{"compound": "ZnAgPd₂", "space_group": "Fm3̄m", "system": "8 GPa", "method": "PET-OMAD-S (machine-learned potential)", "remark": "without LO-TO splitting", "top zone-centre optical mode [cm^-1]": 225}
{"compound": "NbRhIr2", "space_group": "P4/mmm", "method": "SevenNet-l3i5 (machine-learned potential)", "remark": "without LO-TO splitting", "top zone-centre optical mode [cm^-1]": 192}
{"compound": "Ba₂RbSbO", "space_group": "P4/mmm", "method": "DFT (PBEsol)", "remark": "without LO-TO splitting", "top zone-centre optical mode [cm^-1]": 282}
{"compound": "SnAg₃F₇", "space_group": "Cm", "method": "DFT (PBEsol)", "remark": "without LO-TO splitting", "top zone-centre optical mode [cm^-1]": 506}
{"compound": "CsRbThBaS4", "space_group": "P2/m", "method": "r2SCAN meta-GGA", "remark": "without LO-TO splitting", "top zone-centre optical mode [cm^-1]": 281}
{"compound": "InGa₃PBi₃", "space_group": "Pmm2", "system": "at the lattice parameters of InGa₃PSb₃", "method": "HSE06 hybrid DFT", "remark": "without LO-TO splitting", "top zone-centre optical mode [cm^-1]": 316}
{"compound": "Ni3Sn-type Rh₃Mo", "method": "r2SCAN meta-GGA", "remark": "without LO-TO splitting", "top zone-centre optical mode [cm^-1]": 239}
{"compound": "brannerite-type V₂MnO₆", "method": "DFT (PBEsol)", "remark": "without LO-TO splitting", "top zone-centre optical mode [cm^-1]": 783}
{"compound": "Pb₃SO₄I₂", "space_group": "Amm2", "method": "DFT (PBEsol)", "remark": "without LO-TO splitting", "top zone-centre optical mode [cm^-1]": 640}
{"compound": "WTiSi2", "space_group": "P4mm", "method": "PET-OMAD-S (machine-learned potential)", "remark": "without LO-TO splitting", "top zone-centre optical mode [cm^-1]": 413}
{"compound": "orthorhombic perovskite InYO₃", "system": "sheared by +1.5% between the [001] and [010] axes", "observed": "unstrained InYO3 (P63cm): highest zone-centre phonon 611 cm⁻¹ (powder, 295 K, Raman)", "method": "r2SCAN meta-GGA", "remark": "without LO-TO splitting", "top zone-centre optical mode [cm^-1]": 630}
{"compound": "MnZnO₃", "space_group": "R3̄", "method": "SevenNet-0 (machine-learned potential)", "remark": "without LO-TO splitting", "top zone-centre optical mode [cm^-1]": 621}
{"compound": "alpha-PtTi", "system": "-1% (001) biaxial strain", "method": "MACE-MPA-0 (machine-learned potential)", "remark": "without LO-TO splitting", "top zone-centre optical mode [cm^-1]": 232}
{"compound": "BaCuIn3", "space_group": "Pm-3m", "method": "SevenNet-0 (machine-learned potential)", "remark": "without LO-TO splitting", "top zone-centre optical mode [cm^-1]": 153}
{"compound": "In₂Sr₃O₅Se", "space_group": "P4/mmm", "system": "at the lattice parameters of Ba₃In₂O₅Se", "method": "DFT (PBEsol)", "remark": "without LO-TO splitting", "top zone-centre optical mode [cm^-1]": 637}
{"compound": "Ca2Al2Se5", "space_group": "Ima2", "method": "HSE06 hybrid DFT", "remark": "without LO-TO splitting", "top zone-centre optical mode [cm^-1]": 370}
{"compound": "HfRu2As2", "space_group": "I4/mmm", "system": "on the lattice of HfRu2P2", "method": "r2SCAN meta-GGA", "remark": "without LO-TO splitting", "top zone-centre optical mode [cm^-1]": 445}
{"compound": "Zn3SeTe2", "space_group": "Pmm2", "method": "r2SCAN meta-GGA", "remark": "without LO-TO splitting", "top zone-centre optical mode [cm^-1]": 216}
{"compound": "PbRh₄Y₄Si₃", "space_group": "I4mm", "method": "DFT (PBEsol)", "remark": "without LO-TO splitting", "top zone-centre optical mode [cm^-1]": 328}
{"compound": "LaGe₅", "space_group": "Immm", "method": "PET-OMat-S (machine-learned potential)", "remark": "without LO-TO splitting", "top zone-centre optical mode [cm^-1]": 205}
{"compound": "CsCdBiCl6", "space_group": "P312", "method": "r2SCAN meta-GGA", "remark": "without LO-TO splitting", "top zone-centre optical mode [cm^-1]": 249}
{"compound": "PdTa₃", "space_group": "Pm3̄n", "method": "DFT (PBEsol)", "remark": "without LO-TO splitting", "top zone-centre optical mode [cm^-1]": 246}
{"compound": "VZr₂N", "space_group": "Immm", "method": "PET-MAD-S 1.6 (machine-learned potential)", "remark": "without LO-TO splitting", "top zone-centre optical mode [cm^-1]": 704}
{"compound": "NbGaO₄", "space_group": "F4̄3m", "system": "uniaxial [110] strain of +1.5%, laterally clamped", "method": "DFT (PBEsol)", "remark": "without LO-TO splitting", "top zone-centre optical mode [cm^-1]": 991}